Simulation summary

| compound | symmetry | case | theory | remark | result | experiment |
|---|---|---|---|---|---|---|
| SrGeVO4 | Pnma | - | PBE+U | - | cell parameter a 11.96 Å; b 6.773 Å; c-axis length 5.162 Å | - |
| lanthanum orthotantalate | No. 13 | constrained to the YTaO4 lattice | PBEsol | - | nearest-neighbor distance averaged over all atoms 1.965 Å; average of the 8 shortest interatomic distances from the La site 2.379 Å | - |
| Ta3Nb4N7 | No. 139 | I4/mmm ordering, 57% unlike pairs | PET-OMat-S (machine-learned potential) | - | V/N 11.0 Å³/atom | - |
| Sr3NbTi2O9 | No. 123 | -4.5% biaxial strain parallel to (001) | MACE-MPA-0 (machine-learned potential) | - | E_strain 69.19 meV atom⁻¹; mean in-plane stress σ_∥ (positive = tensile) -21.17 GPa | - |
| Li3Ge | No. 225 | constrained to the Li3Pb lattice | PBEsol | - | nearest-neighbor distance averaged over all atoms 2.872 Å; average of the 8 shortest interatomic distances from the Ge site 2.872 Å | - |
| Cd3Zn3STe5 | No. 8 | -1% biaxial strain parallel to (001) | GLLB-SC | - | computed smallest direct gap 1.328 eV | - |
| Ag3ClBr2 | P-3m1 | - | HSE06@PBE | - | computed band gap 2.03 eV | - |
| PrB6 | Pm-3m | - | r2SCAN+rVV10 | - | electronic DOS in a window of about ±0.2 eV centered on the Fermi energy 1.643 states/eV per atom; spin polarization around the Fermi energy 94.81 %; largest local magnetic moment (spin contribution) 2.049 Bohr magnetons | ordered moment = 1.77 μB (CaB6 type, for Pr, antiferromagnetic state) |
| Mn3Sn | No. 139 | (001)-plane biaxial strain: +3.6%, cell clamped out of plane | PBE | - | electronic DOS in a window of about ±0.2 eV centered on the Fermi energy 0.603 states/eV per atom; ⟨v_F⟩ 2.626 10⁵ m/s; spin polarization around the Fermi energy -68.73 %; largest local magnetic moment (spin contribution) 3.355 Bohr magnetons | unstrained Mn3Sn (P63/mmc): ordered moment = 2.54 μB (single crystal, for Mn, single-crystal neutron diffraction at 300 K) |
| ordered ZnS0.875Se0.125 | No. 6 | +3% axial strain along [010] at fixed cross-section | HSE06@PBE | - | computed band gap 2.80 eV | - |
| ordered In0.5Ga0.5Sb | No. 156 | - | PET-OMat-S+D3(BJ) (machine-learned potential) | - | bulk modulus B 44 GPa | - |
| Li2VO3 | No. 9 | - | PBEsol | - | magnetic moment per atom 0.17 μ_B/atom | - |
| In2AlP2As | No. 156 | - | MACE-MPA-0 (machine-learned potential) | - | single-crystal elastic constant C44 23.82 GPa | - |
| ordered Cs0.5K0.5I | No. 164 | - | PBE | - | single-crystal elastic constant C13 6.19 GPa; single-crystal elastic constant C33 18.40 GPa; single-crystal elastic constant C44 6.02 GPa; ν_VRH 0.293; v_L (polycrystal) 2.130 km/s; polycrystalline shear wave velocity 1.153 km/s | - |
| CSi2 | No. 8 | - | PET-MAD-S 1.6 (machine-learned potential) | - | formation energy per atom 0.23 eV per atom | - |
| Co6Pd14Sb7 | No. 148 | - | PBE | - | largest local magnetic moment (spin contribution) 1.200 Bohr magnetons | - |
| WMoS2Te2 | No. 8 | - | GW (G0W0@PBEsol) | - | computed smallest direct gap 1.468 eV | - |
| Ni4Sb3S5 | R3 | on the lattice of Ni4As3S5 | SCAN | - | electronic DOS in a window of about ±0.4 eV centered on the Fermi energy 0.472 states/eV per atom | - |
| nickel | - | - | PBE | - | Debye temperature from elastic constants 487.9 K | Debye temperature = 441 K (calorimetric, from heat capacity at moderate temperatures) |
| Al2B3N2P3 | No. 8 | under uniaxial strain of +1.5% in the [010] direction | LDA | - | largest N–ligand distance in the first coordination shell 1.917 Å; strain averaged over the two transverse directions -0.264 % | - |
| C | - | sheet, +0.8% biaxial strain in its plane | SCAN | - | E_strain 4.201 meV atom⁻¹; average in-plane stress (tensile positive) 3.341 N/m | - |
| BiAsSb6Se12 | No. 6 | +1% biaxial strain parallel to (001) | PBE+D3(BJ) | - | E_strain 1.420 meV atom⁻¹; mean in-plane stress σ_∥ (positive = tensile) 0.876 GPa | - |
| SnGeSeTe | No. 160 | under uniaxial strain of +3% in the [0001] direction | LDA | - | computed band gap 0.26 eV | - |
| hematite (diiron trioxide) | - | (0001)-plane biaxial strain: +4.5%, cell clamped out of plane | rigid-ion Morse (force field) | - | E_strain 59.71 meV atom⁻¹; mean in-plane stress σ_∥ (positive = tensile) 20.40 GPa | - |
| PdNiSi4 | No. 166 | - | PET-OMat-S (machine-learned potential) | doubtful: it relaxed to a cell whose proportions differ from the given one's by over 8% | bulk modulus B 132 GPa | - |
| AlN | Fm-3m | - | PBE+SOC | - | computed smallest direct gap 5.410 eV | AlN (F-43m): smallest direct gap = 5.93 eV (film, spectroscopic ellipsometry) |
| PbSi9 | No. 82 | - | r2SCAN | - | directionally averaged hole effective mass (harmonic mean) 0.209 m_0 | - |
| Ga2NBr | No. 156 | - | rVV10 | without LO-TO splitting | top zone-centre optical mode 586 cm^-1 | - |
| Ba2ZnOsO6 | Fm-3m | - | rev-vdW-DF2 | - | electronic DOS in a window of about ±0.2 eV centered on the Fermi energy 0.493 states/eV per atom; spin polarization around the Fermi energy 84.26 %; largest local magnetic moment (spin contribution) 1.238 Bohr magnetons | - |
| 3R-moly disulfide | No. 160 | +0.75% biaxial strain parallel to (0001) | LDA | - | frequency of the lowest Γ-point optical mode (negative values denote imaginary frequencies) 290.4 cm^-1 | - |
| InAl2BN4 | No. 6 | - | optB88-vdW | - | computed smallest direct gap 2.085 eV | - |
| Mo2SSe3 | P3m1 | - | PBE+D3(BJ) | - | V/N 19.1 Å³/atom | - |